Simulation summary

- ordered CaZr0.5Ti0.5O3 (I4/m): DFT (LDA) (remark: doubtful) hole mass (harmonic mean over directions) 0.728 m_e
- SiPCl (P1), Te_{Cl}, substitution level 1/10: DFT (LDA) substitution energy 1.32 eV
- TaSnS4 (P2/m), sheet, 1 layer: optB88-vdW density of states within about 0.2 eV of the Fermi level 0.412 states/eV per atom
- Cs6TeSF2 (Fm-3m): DFT-PBE volume 39.5 Å³ per atom
- MoTaV2O8 (Cm): DFT-HSE06 magnetic moment 0.42 μB per atom
- Sb2S3 (C2/m): vdW-DF-cx calculated widest gap near the Fermi level 0.797 eV, calculated gap between filled and empty levels 0.797 eV; vs observed: Sb2S3 (orthorhombic layered stibnite, Pnma): band gap = 1.73 eV (single crystal, UV-visible absorption)
- cristobalite-type BAsO4 (I-4): PBE+D3 volume 11.6 Å³ per atom; vs observed: volume = 11.26 Å³/atom (diffraction)
- ordered Cs0.25K0.25Rb0.5I0.5Br0.5 (I-4m2): DFT-PBE (remark: doubtful) hole mass (harmonic mean over directions) 1.171 m_e